{"formula": "TiMoN", "sg": "P3m1", "xc": "DFT-PBEsol", "density [g/cm3]": 7.312, "mean nearest-neighbour distance [angstrom]": 2.065, "lattice constant a [angstrom]": 2.992, "cell parameter along the c axis [angstrom]": 4.622, "mean distance d_avg of the 3 nearest atoms from the Mo site [angstrom]": 2.096}
{"formula": "Al2SbP", "sg": "P-4m2", "xc": "DFT-PBEsol", "density [g/cm3]": 3.494, "mean nearest-neighbour distance [angstrom]": 2.473, "mean nearest-neighbour (NN) distance of antimony for a coordination number of 4 [angstrom]": 2.617, "mean nearest-neighbour (NN) distance of phosphorus for a coordination number of 4 [angstrom]": 2.425}
{"formula": "LaRhSi3", "sg": "I4mm", "xc": "DFT-PBEsol", "density [g/cm3]": 6.151, "mean nearest-neighbour distance [angstrom]": 2.519, "lattice constant a [angstrom]": 4.239, "cell parameter along the c axis [angstrom]": 9.795, "mean distance d_avg of the 5 nearest atoms from the Rh site [angstrom]": 2.369, "measured": "a = 4.269, c = 9.829 Å (BaNiSn3 type, powder x-ray diffraction)"}
{"formula": "Ti2HfC3", "sg": "I4/mmm", "xc": "DFT-PBEsol", "density [g/cm3]": 7.978, "mean nearest-neighbour distance [angstrom]": 2.138, "lattice constant a [angstrom]": 3.129, "cell parameter along the c axis [angstrom]": 13.19, "mean distance d_avg of the 6 nearest atoms from the Hf site [angstrom]": 2.227}
{"formula": "L12 CuPt3", "sg": "Pm-3m", "xc": "DFT-PBEsol", "density [g/cm3]": 19.01, "mean nearest-neighbour distance [angstrom]": 2.716, "lattice constant a [angstrom]": 3.841, "mean nearest-neighbour (NN) distance of platinum for a coordination number of 12 [angstrom]": 2.716, "mean nearest-neighbour (NN) distance of copper for a coordination number of 12 [angstrom]": 2.716}
{"formula": "TaMoW2", "sg": "P4/mmm", "xc": "DFT-PBEsol", "density [g/cm3]": 16.73, "mean nearest-neighbour distance [angstrom]": 2.749, "lattice constant a [angstrom]": 4.488, "cell parameter along the c axis [angstrom]": 3.177, "mean distance d_avg of the 8 nearest atoms from the Mo site [angstrom]": 2.749}
{"formula": "4H-Ge", "sg": "P63/mmc", "case": "started as P63/mmc", "xc": "DFT-PBEsol", "density [g/cm3]": 5.295, "mean nearest-neighbour distance [angstrom]": 2.451, "lattice constant a [angstrom]": 4.004, "cell parameter along the c axis [angstrom]": 13.13, "shortest interatomic distance involving Ge [angstrom]": 2.448, "measured": "a = 3.99, c = 13.107 Å (4-layer polytype, powder X-ray diffraction refinement); Ge (α, Fd-3m): density = 5.32 g/cm³"}
{"formula": "CoNiAl2", "sg": "P4/mmm", "xc": "DFT-PBEsol", "density [g/cm3]": 6.182, "mean nearest-neighbour distance [angstrom]": 2.464, "mean nearest-neighbour (NN) distance of nickel for a coordination number of 8 [angstrom]": 2.464, "mean nearest-neighbour (NN) distance of cobalt for a coordination number of 8 [angstrom]": 2.464}